Computed values

Compound	Symmetry	Case	Method	Calculated E_gap [eV]	observed
(001)-oriented CaZnO₂ surface	#62	film thickness 10.7 Å	HSE06	3.43	-
Ba2AgAuAs2	P-6m2	(11-20) surface, 4.5 Å film	HSE06	1.22	-
(110)-oriented Ti₄MnCo₅ surface	#123	film thickness 6.2 Å	PBEsol	0.00	-
(010)-oriented Cd₃Hg₂S₂Te₃ surface	#8	film thickness 8.8 Å	HSE03	1.76	-
(010)-oriented LaPd₈In₂ surface	#2	film thickness 12.3 Å	r²SCAN+SOC	0.00	-
(010)-oriented Ga₂BP₃ surface	#8	film thickness 16.3 Å	HSE06	0.86	-
(100)-oriented RbCaSb surface	#129	film thickness 13.3 Å	HSE06	1.54	-
Ca6SnSiO2	P4/mmm	-	PBE0	1.00	-
(101̄0)-oriented BaMg₂FeH₈ surface	#164	film thickness 3.9 Å	LDA	1.31	-
Li4ZnN2	R-3m	(11-20) surface, 7.2 Å film	HSE06	2.29	-
BiInS₃	#62	-	HISS	2.66	BiInS3 (Pnma): band gap = 1.3 eV (film, 500 nm, optical absorption)
(010)-oriented LaZn₂GaGe surface	#44	film thickness 6.4 Å	r2SCAN	0.00	-